Calculated properties

At the DFT-PBE level, Nd2O2Te (I4/mmm) shows a volume of 22 Å^3/atom. When Nd2O2Te (I4/mmm) is measured, the volume is 20.75 Å³/atom (diffraction).
At the DFT-r2SCAN level, TlLiF4 (Cmmm) shows an E_form of -2.4 eV atom⁻¹.
According to r²SCAN+U+rVV10 fit to orders, CrPdKF6 (F-43m) has a spin-wave bandwidth from exchange constants fitted to magnetic orderings of 120 meV, a Curie-Weiss temperature from energy mapping of 220 K and a spin-wave stiffness D from energy mapping of 91 meV Å².
According to r²SCAN+rVV10, Ti2NbCu (P4/nmm) has an E_form of 0.0 eV atom⁻¹.
According to rev-vdW-DF2, SiI2 (P-3m1) has a volume of 34 Å^3/atom.
According to DFT-r2SCAN, Al2Ni4KAs2 (I4/mmm) has an incompressibility of 58 GPa.
At the DFT-PBE level, Cs2Mn4S5 (C2/m) shows a ρ of 3.71 g/cc, an E_compound − E_competing phases of 4 meV atom⁻¹ and an atomisation energy per atom of 3.83 eV atom⁻¹.
At the DFT-HSE06 level, Sn2Bi2Te5 (P3m1) shows a theoretical VBM–CBM gap of 0.1 eV.
At the DFT-r2SCAN level, Al9Y2Ca4Li3 (R-3m) shows a volume of 21 Å^3/atom.
At the r²SCAN+U level, Mn3LiO6 (Cm) shows a volume of 10 Å^3/atom.
At the r²SCAN+U level, Fe2MnLiO4 (P1) shows a ρ of 5.01 g/cc and an E_compound − E_competing phases of 25 meV atom⁻¹.
According to r²SCAN+rVV10, LiLaS2 (P3m1) has a net magnetization of 0.0 Bohr magnetons per atom.
According to r²SCAN+U, Cs3FeO5 (I4/mcm) has a ρ of 4.55 g/cc.
According to DFT-PBE, BaSr2Au2As2 (Immm) has a ρ of 7.06 g/cc, an E_compound − E_competing phases of 32 meV atom⁻¹, an atomisation energy per atom of 3.39 eV atom⁻¹ and a D(EF) of 0.11 per eV per atom.
According to DFT-r2SCAN, LaLi3P2 (P-3m1) has a theoretical minimum vertical gap between the valence and conduction bands of 1.22 eV.
At the DFT-PBE level, CrLi2O4 (I-42d) shows an E_form of -2.0 eV atom⁻¹. When CrLi2O4 (R-3) is measured, the formation enthalpy is -331.9 kcal/mol (298 K).
At the r²SCAN+D4 level, WBI2Cl4 (Pmm2) shows an E_form of -0.8 eV atom⁻¹.
At the DFT-HSE06 level, LuTeBr (Pmmn) shows a theoretical VBM–CBM gap of 1.9 eV.
According to r²SCAN+rVV10, AlSrON (I2_12_12_1) has a volume of 14 Å^3/atom.
According to DFT-HSE06, CaBeC2O6 (Ibam) has a theoretical minimum vertical gap between the valence and conduction bands of 6.99 eV, a ρ of 2.68 g/cc and an E_compound − E_competing phases of 25 meV atom⁻¹.
According to r²SCAN+rVV10, Al2TlF7 (Pmma) has an E_form of -3.5 eV atom⁻¹.
According to DFT-r2SCAN, Al8Fe4Lu (I4/mmm) has an E_form of -0.4 eV atom⁻¹.
At the r²SCAN+rVV10 level, HgRb2Te2 (Ibam) shows a volume of 41 Å^3/atom.
According to r²SCAN+rVV10, TiRbF5 (I4/mmm) has a ρ of 3.21 g/cc, an E_compound − E_competing phases of 79 meV atom⁻¹ and an atomisation energy per atom of 5.01 eV atom⁻¹.